DFT results

WC gives Si a modulus of rigidity (Hill average) of 59.18 GPa, an isotropic Young's modulus in the Voigt–Reuss–Hill (VRH) scheme of 145.7 GPa, a single-crystal elastic constant C11 of 150.1 GPa, a single-crystal elastic constant C12 of 60.21 GPa and a single-crystal elastic constant C44 of 71.18 GPa. Experimentally, Si (Fd-3m) has a shear modulus of 64.1 GPa, a Young's modulus of 179 GPa (single crystal, 298 K, whisker), a C11 of 165.77 GPa (diamond, 298 K, p-type, 410 ohm cm, ultrasound), a C12 of 63.9 GPa (diamond cubic, single crystal, 300 K, picosecond acoustics phonon imaging) and a C44 of 79.6 GPa (diamond, single crystal, pure).